Crystal, Space group, Method, Average volume per atom [Å³/atom], experiment
tetragonal Pd2CuIn, I4/mmm, PET-OMat-S (machine-learned potential), 16, -
orthorhombic S, Cmme, HSE06+D3, 26, S (Fddd): volume 25.78 Å³/atom (diffraction)